TiGaO3 (R3c, No. 161) | PBEsol | magnetic moment: 0.20 μB/atom
bcc iron | AM05 | magnetic moment: 2.18 μB/atom; vs lab value: saturation moment per atom = 2.22 μB (magnetization)